First-principles data

formula; symmetry; case; theory; remark; result; observed
Cr4Ga; I4/m; -; AM05; -; theoretical band gap 0.00 eV; -
GaHg3Ba4; Pmm2; -; HSE06; -; theoretical band gap 0.00 eV; -
CoVSi; P6_3/mmc; -; PBEsol; -; density of states N(E) averaged over approximately E_F ± 0.4 eV 1.021 states/eV per atom; -
FeNi5; Cmmm; -; r2SCAN; -; cell volume per atom 10.7 A^3/atom; -
BiIn; P2_1/m; SL with (m, n) = (2, 2); PBEsol; -; cell volume per atom 29.2 A^3/atom; BiIn (P4/nmm): volume 29.88 Å³/atom (diffraction)
HfTi2CrC4; Cm; -; MS-B86bl; doubtful: it includes the strain energy of another functional's geometry; heat of formation -0.59 eV per atom; -
Al3Hf2; Fdd2; -; LAK; -; theoretical band gap 0.00 eV; -
ordered Mo0.5W0.5Si0.5Ge1.5; Amm2; SL with (m, n) = (1, 1); r2SCAN; -; "density of states N(E) averaged over approximately E_F ± 0.4 eV 0.181 states/eV per atom; Voigt–Reuss–Hill shear modulus 165.3 GPa; VRH Young's modulus 385.9 GPa; ν_VRH 0.167; polycrystalline longitudinal sound velocity 6.447 km/s; S-wave velocity of the polycrystalline material 4.077 km/s"; -
PtNbSi; Pnma; -; r2SCAN+rVV10+SOC; -; cell volume per atom 15.1 A^3/atom; volume 15.00 Å³/atom (diffraction)
BSe; -; nanosheet, bilayer, 180° twist, Se on top of Se; r2SCAN+rVV10; -; IP 5.76 eV; -
AlNiCoTa; F-43m; SL with (m, n) = (1, 1); LDA; -; "density of states N(E) averaged over approximately E_F ± 0.4 eV 0.865 states/eV per atom; Voigt–Reuss–Hill shear modulus 51.15 GPa; VRH Young's modulus 142.9 GPa; highest Γ-point phonon frequency of the simulation cell 316.9 cm⁻¹; ν_VRH 0.397; polycrystalline longitudinal sound velocity 5.274 km/s"; -
ceria (CeO2); -; -; MS-PBEl; -; heat of formation -3.42 eV per atom; formation enthalpy -3.6 eV/atom (298 K)
PtAg3; Pm-3m; -; r2SCAN; doubtful; density of states N(E) averaged over approximately E_F ± 0.4 eV 0.258 states/eV per atom; -
Cd2K2TlRbO4; P4mm; SL with (m, n) = (1, 1); HSE03; -; theoretical band gap 1.36 eV; -
PdVTa; P2_1/m; SL with (m, n) = (2, 2); PBEsol; -; cell volume per atom 15.1 A^3/atom; -
B2 MnNi; -; -; PBEsol; -; net magnetic moment μ 2.15 μB/atom; -
ordered Mg0.75Zn0.25Se0.5S0.5; Pm; SL with (m, n) = (2, 2); GW (G0W0 from PBEsol); -; "E_onset (α = 10 μm⁻¹) 4.777 eV; power reflection coefficient at 589 nm 13.30 %; optical constant n at 589 nm 2.148; imaginary refractive index (589 nm) 0.000; optical constant n at 193 nm 2.981; imaginary refractive index (193 nm) 1.143"; -
Hf2CoSb; P21/m; -; r2SCAN; -; heat of formation -0.48 eV per atom; -
InScTe2; R3m; -; PBEsol; -; "unit-cell parameter a 4.097 Å; c 24.13 Å; D_calc 5.894 g/cm3; mean NN distance 3.011 Å; avg. distance from Te to its 3 NNs 2.912 Å"; -
Ca2ZrSiO6; P4/mmm; 1 + 1 superlattice; r2SCAN; doubtful; electron band mass 0.53 m₀; -
L10 PtV; -; -; TM; -; cell volume per atom 13.9 A^3/atom; volume 14.08 Å³/atom (diffraction)
Al4NiAg2Co; Pmmm; -; rVV10; -; cell volume per atom 14.4 A^3/atom; -
ZrSnSe2S2; P-4; 2 + 2 superlattice; PET-OMat-S (machine-learned potential); -; "Voigt–Reuss–Hill shear modulus 5.38 GPa; VRH Young's modulus 13.44 GPa; ν_VRH 0.250; polycrystalline longitudinal sound velocity 2.116 km/s; S-wave velocity of the polycrystalline material 1.223 km/s; Debye characteristic temperature from elastic data 125.7 K"; -
ScInN2; P-4m2; 1 + 1 superlattice; RPA@r2SCAN; -; heat of formation -0.86 eV per atom; -